Simulation summary

At the LAK level, VZnGa2 (I-4m2, no. 119) (+1.2% uniaxial strain parallel to [001]) shows a density of states N(E) averaged over approximately EF ± 0.2 eV of 0.408 states/eV per atom and a mean Fermi speed of 4.438 10⁵ m/s.

According to GGA-PBEsol, FePtNi2 (P4/mmm, no. 123) has a unit-cell parameter a of 3.635 Å, a c-axis lattice parameter of 3.615 Å, a theoretical density of 12.80 g/cm³ and an average nearest-neighbor distance of 2.564 Å.

According to HSE06 hybrid DFT, Rb2CdSi (Cmcm) has a formation enthalpy of 0.02 eV atom⁻¹.

At the HSE06 hybrid DFT level, MoRh2 (I4/mmm) shows a minimum optical phonon frequency ω_min at the Γ point (imaginary modes negative) of 139.2 cm^-1.

According to GGA-PBEsol, FeSbO4 (I41md) (no spin) has a density of states N(E) averaged over approximately EF ± 0.4 eV of 0.600 states/eV per atom and an E − EFM (reference started ferromagnetic) of 203.8 meV per Fe atom.

At the GGA-PBEsol level, PbZn7O8 (P3m1) shows an effective mass of electrons of 0.64 m_e.

At the HSE06+D3 level, C4H10NO5Re (Pca21, no. 29) (under 2 GPa) shows a volume of 8.6 A^3/atom. When C4H10NO5Re (Pca21) at ambient pressure is measured, the volume is 9.40 Å³/atom (100 K, diffraction).

According to WC, ordered Hg0.2Zn0.4Cd0.4S0.2Te0.8 (P1, no. 1) (P1-type order, 50% pairs of dissimilar atoms) (remark: doubtful: it includes the strain energy of another functional's geometry) has a ΔE vs. C2 order of 9.499 meV atom⁻¹.

According to GGA-PBEsol, ordered Mg0.5Cd0.5Pd2Ga (P4/mmm, no. 123) has a density of states N(E) averaged over approximately EF ± 0.2 eV of 0.395 states/eV per atom.

At the revTPSS level, Pb3Ti2SnO9 (Cm) (-4.5% uniaxial strain along [001]) shows an effective mass of electrons of 1.38 m_e.

At the DFT-LDA level, Ga4Al3Sb2As5 (Imm2, no. 44) (remark: doubtful: it includes the strain energy of another functional's geometry) shows a formation enthalpy of -0.31 eV atom⁻¹.

At the GGA-PBEsol level, beta-Al2TiO5 (biaxially strained by -2.4% in the (001) plane) shows a volume of 9.9 A^3/atom.

According to GGA-PBEsol, Rh2Pt3 (R-3m, no. 166) has a density of states N(E) averaged over approximately EF ± 0.2 eV of 1.621 states/eV per atom.

According to HSE06 hybrid DFT, Ag3AuZn2O8 (P-1) (on the lattice of Ag3AuCd2O8) has a calculated Eg of 2.21 eV.

According to optB88-vdW, SeO2 (Fm-3m) has a polycrystalline transverse sound velocity of 3.147 km/s and a Debye temperature from elastic constants of 465.0 K.

According to DFT-LDA, AmO2 (Fm-3m) (remark: doubtful) has a density of states N(E) averaged over approximately EF ± 0.2 eV of 4.621 states/eV per atom and a mean Fermi speed of 0.696 10⁵ m/s.

According to PBEsol+D3(BJ), C10H7F2NO3S (P-1, no. 2) has a calculated minimum vertical band gap of 2.904 eV.

At the HISS level, Zr8Nb (I4/mmm, no. 139) shows a calculated Eg of 0.00 eV.

According to HSE06+BSE, PbCdF4 (P4/mmm, no. 123) (under 10 GPa) has a binding energy of the lowest Q = 0 exciton of 0.553 eV, an energy of the first bright exciton of 4.722 eV and an index of refraction at 589 nm (excitons included) of 1.895.

According to r²SCAN-L, ScPt3Ge (P4mm) has a volume of 18.6 A^3/atom.

According to r²SCAN+rVV10, RhSb3Se3S5 (Cm) has a density of states N(E) averaged over approximately EF ± 0.4 eV of 0.383 states/eV per atom.

According to HSE06 hybrid DFT, GdAgS2 (R-3m, no. 166) has a volume of 21.9 A^3/atom. Experiment gives GdAgS2 (P21) a volume of 22.65 Å³/atom (diffraction).

According to r²SCAN+rVV10, AgSnBi (I4mm, no. 107) (remark: doubtful) has a mean Fermi speed of 8.626 10⁵ m/s.

According to mBJ, 4H-ZnS has a calculated Eg of 3.72 eV. In the lab, it shows a band gap of 3.85 eV (4H).